C₇H₁₀O₄S₂ in Cc
functional: r2SCAN+rVV10
calculated smallest direct gap: 3.29 eV

half-Heusler GaPtTa
functional: HSE06
calculated smallest direct gap: 1.65 eV
bandgap calculated with spin–orbit coupling (SOC): 1.48 eV
calculated lowest direct bandgap including spin-orbit interaction: 1.60 eV

Rb3K2CuAs2 in R-3m
functional: HSE06
calculated smallest direct gap: 1.72 eV
bandgap calculated with spin–orbit coupling (SOC): 1.43 eV

2H-MoSeS in P63mc
functional: GW (G0W0@r2SCAN)
calculated smallest direct gap: 1.94 eV
quasiparticle residue at the top of the valence band: 0.74
spectral weight of the quasiparticle peak at the CBM: 0.76
bandgap calculated with spin–orbit coupling (SOC): 1.28 eV
calculated lowest direct bandgap including spin-orbit interaction: 1.88 eV
observed: MoSeS (P3m1): band gap = 1.96 eV (film, 1 layer, 13 K, scanning tunnelling spectroscopy)

SrHTe in R3m
functional: r2SCAN+rVV10
calculated smallest direct gap: 3.15 eV
bandgap calculated with spin–orbit coupling (SOC): 2.46 eV

ilmenite sodium metabismuthate
functional: HSE06
calculated smallest direct gap: 2.73 eV
bandgap calculated with spin–orbit coupling (SOC): 2.67 eV
calculated lowest direct bandgap including spin-orbit interaction: 2.75 eV
observed: band gap = 2.6 eV

ilmenite-type NaNbO3 in R-3
functional: HSE06
calculated smallest direct gap: 5.66 eV
bandgap calculated with spin–orbit coupling (SOC): 5.66 eV
observed: NaNbO3 (Pbcm): smallest direct gap = 4.45 eV (295 K, spectroscopic ellipsometry), band gap = 3.28 eV (approximate)

IrVGe in F-43m
functional: HSE06
calculated smallest direct gap: 1.89 eV
bandgap calculated with spin–orbit coupling (SOC): 1.19 eV
calculated lowest direct bandgap including spin-orbit interaction: 1.72 eV

CsPdRhF6 in Imma
functional: HSE06
calculated smallest direct gap: 3.11 eV

ZnAtO3(OH) in Cc
functional: r2SCAN
calculated smallest direct gap: 3.28 eV
bandgap calculated with spin–orbit coupling (SOC): 2.15 eV
calculated lowest direct bandgap including spin-orbit interaction: 2.17 eV

UY₂Tl₂S₆ in C2/m
functional: HSE06
calculated smallest direct gap: 2.60 eV

EuAgScS3 in C2/m
functional: HSE06
calculated smallest direct gap: 0.81 eV

CaSr₂SbN in P4/mmm
functional: HSE06
calculated smallest direct gap: 0.80 eV
bandgap calculated with spin–orbit coupling (SOC): 0.69 eV
calculated lowest direct bandgap including spin-orbit interaction: 0.69 eV

RhRb₂S₂ in Immm
functional: HSE06
calculated smallest direct gap: 1.39 eV

C₁₅H₁₇N₃O₂ in P-1
functional: r2SCAN+rVV10
calculated smallest direct gap: 3.91 eV

ErNd₂Cs₃S₆ in C2/m
functional: r2SCAN+rVV10
remark: 4f levels left out
calculated smallest direct gap: 2.66 eV